Crystal & Space group & Functional & Remark & Computed band gap [eV] & experimental value \\
\hline
Hg2Tl2Te & R-3m & HSE06 hybrid DFT & - & 0.00 & - \\
NiCoSb2S2 & P2_1 & HSE06 hybrid DFT & - & 0.00 & - \\
olivine cadmium orthogermanate & - & HSE06 hybrid DFT & - & 2.81 & band gap 3.15 eV (powder, photoelectrolysis spectra) \\
NaSnP & P63mc & HSE06 hybrid DFT & - & 1.07 & optical gap 0.95 eV (from a Tauc plot for an indirect gap, at an unstated temperature, by diffuse reflectance) \\
Rb2Rh(CO3)2 & C2/m & HSE06 hybrid DFT & - & 2.48 & - \\
Ho3Cu3Sb4 & I-43d & r2SCAN meta-GGA & 4f levels left out & 0.45 & - \\
ThPuBr6 & R-3 & r²SCAN+U & - & 0.74 & - \\
Pb3Se2Cl2 & C2/m & HSE06 hybrid DFT & - & 1.80 & - \\
gallium vanadate & Cmcm & HSE06 hybrid DFT & - & 4.76 & - \\
Mg4RhIrGe2 & P-6m2 & r2SCAN meta-GGA & - & 0.00 & - \\
NaNi(SO4)F·2H2O & P2_1/m & HSE06 hybrid DFT & - & 6.16 & - \\
C6H4PbS2 & P2_1/c & r²SCAN+rVV10 & - & 1.33 & - \\
Na2UZrN4 & P2/m & HSE06 hybrid DFT & - & 2.25 & - \\
yttrium chromate(VI) & Fddd & r2SCAN meta-GGA & - & 2.29 & - \\
nickel carbonate & Pnma & HSE06 hybrid DFT & - & 5.04 & - \\
Ti3V2W(PO4)6 & R3 & HSE06 hybrid DFT & - & 1.08 & - \\
Sr2AgSn5 & I4mm & r2SCAN meta-GGA & - & 0.00 & - \\
C6H8Na2O11S2 & P-1 & HSE06 hybrid DFT & - & 4.31 & - \\
Ta2NiTe5 & Cmcm & HSE06 hybrid DFT & - & 0.00 & - \\
Li5BrCl4 & C2/m & r2SCAN meta-GGA & - & 6.41 & - \\
silver tellurate & Fddd & r2SCAN meta-GGA & - & 0.00 & - \\
MnPdTe4 & P2/m & HSE06 hybrid DFT & - & 0.00 & - \\
Na3LiCrSbO6 & C2 & HSE06 hybrid DFT & - & 4.46 & - \\
SrLa3Cu2O8 & Amm2 & HSE06 hybrid DFT & - & 0.85 & - \\
FeSi2O6 & C2/c & HSE06 hybrid DFT & - & 2.77 & - \\
Pm6CoCl10 & P-1 & r²SCAN+rVV10 & 4f levels left out & 0.32 & - \\
La3SnSb2 & Immm & r²SCAN+rVV10 & - & 0.00 & - \\
PdVS2 & Ibam & HSE06 hybrid DFT & - & 0.00 & - \\
SrCrPu2N4 & Cmcm & HSE06 hybrid DFT & - & 0.00 & - \\
Sr2NpPuO6 & P2_1/c & HSE06 hybrid DFT & - & 2.44 & - \\
NbMnFe4 & F-43m & r2SCAN meta-GGA & - & 0.00 & - \\
(NO2)OsF6 & Cmmm & r²SCAN+rVV10 & - & 1.79 & - \\